Simulation summary

Crystal; Symmetry; Method; Calculated minimum direct band gap [eV]; Calculated band gap with SOC [eV]; lab value
MgTe; Pa-3; HSE06; 2.31; 2.07; "MgTe (F-43m): band gap 3.6 eV; MgTe (phase not stated): band gap 3.49 eV"